OsBi₆O₁₂ in R3̄
functional: MVS
calculated band gap: 0.0 eV

In₈AlGaAs₁₀ in Cm, -2% uniaxial strain parallel to [010]
functional: PBEsol
calculated band gap: 0.0 eV

NaBa2O6At in Fm-3m, -3.6% uniaxial strain along [001]
functional: mBJ
calculated band gap: 2.9 eV

Y3CuSe6 in P-1, +1% uniaxial strain along [001]
functional: HSE06
remark: doubtful
calculated band gap: 0.2 eV

Rb₄AuH₃ in Fmmm, using the Cs₄AuH₃ cell parameters
functional: HSE06
calculated band gap: 2.9 eV

PbBeZn₂Te₄ in P3m1
functional: r2SCAN
calculated band gap: 0.6 eV

In₃B₂Sb₅ in I4̄m2
functional: HSE06
calculated band gap: 0.0 eV

RbKMoCl₄Br₂ in C2, +2.4% uniaxial strain parallel to [001]
functional: HSE06
calculated band gap: 1.3 eV

NbCo₂Al in P4/mmm
functional: OFR2
calculated band gap: 0.0 eV

monoclinic AgCNS, +3% uniaxial strain parallel to [100]
functional: GW (G0W0 from r²SCAN)
calculated band gap: 3.8 eV
experiment: AgCNS (C2/c): band gap 3.4 eV (powder, nanostructure, diffuse reflectance)

tin(II) oxalate (SnC₂O₄) in C2/c, -0.5% (001) biaxial strain
functional: vdW-DF-cx
calculated band gap: 2.4 eV

Mo2W2PdPt7 in Pmm2
functional: r2SCAN
calculated band gap: 0.0 eV

Bi₂RuFeO₆ in P4/mmm, at 10 GPa
functional: LDA
calculated band gap: 0.0 eV

Cr3Mo3Si2 in R-3, at 5 GPa
functional: r2SCAN
calculated band gap: 0.0 eV

GaP in R-3m
functional: LDA
calculated band gap: 0.7 eV
experiment: GaP (phase not stated): band gap 2.26 eV (near room temperature)

BaEr₂PdO₅ in Immm
functional: HSEsol
calculated band gap: 0.0 eV

CaLaN in P4/nmm
functional: HSE06
calculated band gap: 0.0 eV

NbSe₂Cl₂, sheet, uniaxial strain εyy = +1%, y in-plane and ⊥ shortest lattice vector
functional: PBEsol
calculated band gap: 1.0 eV

V₂CrFe in Fm3̄m
functional: BLYP
calculated band gap: 0.0 eV

InGa₄P₂As₃ in Imm2
functional: HSE06
calculated band gap: 1.4 eV

CdHg4STe4 in Imm2, on the lattice of MgHg4STe4
functional: PBEsol+D3(BJ)
calculated band gap: 0.0 eV

PtNb₂S₄Se₂ in C2/m, +2.4% (010) biaxial strain
functional: HSE06+D3(BJ)
calculated band gap: 0.0 eV

C₁₃H₁₀N₄Se₅ in C2
functional: LDA
remark: doubtful: the cells may differ in a second way, such as a distortion that only some of them made, so their differences needn't come from the stated change
calculated band gap: 0.7 eV

GaB₄P₅ in R3m, -1.5% (0001) biaxial strain
functional: HSE06
calculated band gap: 0.0 eV